Computed values

[r2SCAN meta-GGA] Fe2PtPd [P4/mmm], +1.6% (001) biaxial strain: lattice parameter a = 3.918 Å, unit-cell edge length c = 3.650 Å, calculated density = 12.24 g cm⁻³, average distance from each atom to its closest neighbor = 2.678 Å, shortest center-to-vertex distance in the Fe coordination polyhedron = 2.678 Å, largest Fe–ligand distance in the first coordination shell = 2.771 Å
[r2SCAN meta-GGA] AuCu2SiS4 [I-42m]: lattice parameter a = 5.422 Å, unit-cell edge length c = 10.09 Å, calculated density = 5.380 g cm⁻³, average distance from each atom to its closest neighbor = 2.221 Å
[r2SCAN meta-GGA] IrSnTe [P2_1/c], -4.5% (001) biaxial strain: lattice parameter a = 6.400 Å, lattice constant b = 6.309 Å, unit-cell edge length c = 6.866 Å, calculated density = 11.37 g cm⁻³, average distance from each atom to its closest neighbor = 2.575 Å, shortest center-to-vertex distance in the Te coordination polyhedron = 2.562 Å
[DFT (PBEsol)] BaSnF4 [Amm2]: lattice parameter a = 5.826 Å, lattice constant b = 6.166 Å, unit-cell edge length c = 6.216 Å, calculated density = 4.939 g cm⁻³, average distance from each atom to its closest neighbor = 2.321 Å, average bond length from Ba to its 8 closest atoms = 2.663 Å [experiment: BaSnF4 (tetragonal, P4/nmm): density = 5.15 g/cm³ (X-ray density)]
[r2SCAN meta-GGA] Li2SnO3 [Cmmm]: lattice parameter a = 4.159 Å, lattice constant b = 9.522 Å, unit-cell edge length c = 3.135 Å, calculated density = 4.830 g cm⁻³, average distance from each atom to its closest neighbor = 1.981 Å, average bond length from Sn to its 6 closest atoms = 2.073 Å [experiment: Li2SnO3 (β, C2/c): density = 4.98 g/cm³ (single crystal, X-ray density, X-ray diffraction)]
[HSE06 hybrid DFT] KRbMg3GeP4 [P2], -1.2% [001] uniaxial strain: lattice parameter a = 5.976 Å, lattice constant b = 5.985 Å, unit-cell edge length c = 7.564 Å, calculated density = 2.587 g cm⁻³, average distance from each atom to its closest neighbor = 2.676 Å, shortest center-to-vertex distance in the P coordination polyhedron = 2.395 Å
[r2SCAN meta-GGA] Mg2HfO4 [Fd-3m], 8 GPa: lattice parameter a = 8.455 Å, calculated density = 6.398 g cm⁻³, average distance from each atom to its closest neighbor = 1.972 Å, shortest center-to-vertex distance in the O coordination polyhedron = 1.940 Å, largest O–ligand distance in the first coordination shell = 2.053 Å, volumetric strain = -4.387 %
[r2SCAN meta-GGA] Mg2Zn3S2Te3 [R3m]: lattice parameter a = 4.204 Å, unit-cell edge length c = 51.93 Å, calculated density = 4.335 g cm⁻³, average distance from each atom to its closest neighbor = 2.492 Å
[r2SCAN meta-GGA] ZrCoZn [Cmcm]: lattice parameter a = 4.001 Å, lattice constant b = 8.941 Å, unit-cell edge length c = 5.085 Å, calculated density = 7.869 g cm⁻³, average distance from each atom to its closest neighbor = 2.569 Å, shortest center-to-vertex distance in the Zr coordination polyhedron = 2.662 Å
[r2SCAN meta-GGA] BaSrPdAg [Amm2]: lattice parameter a = 4.787 Å, lattice constant b = 4.420 Å, unit-cell edge length c = 11.83 Å, calculated density = 5.831 g cm⁻³, average distance from each atom to its closest neighbor = 3.086 Å
[r2SCAN meta-GGA] hexagonal YInO3 [P6_3cm]: lattice parameter a = 6.288 Å, unit-cell edge length c = 12.27 Å, calculated density = 5.968 g cm⁻³, average distance from each atom to its closest neighbor = 2.143 Å, average bond length from In to its 5 closest atoms = 2.115 Å [experiment: a = 6.273, c = 12.256 Å (powder X-ray diffraction)]
[HSE06 hybrid DFT] Tl2H2I3Br [Fmm2], -0.5% (001) biaxial strain: lattice parameter a = 8.543 Å, lattice constant b = 11.24 Å, unit-cell edge length c = 11.33 Å, calculated density = 5.319 g cm⁻³, average distance from each atom to its closest neighbor = 2.253 Å, shortest center-to-vertex distance in the H coordination polyhedron = 1.522 Å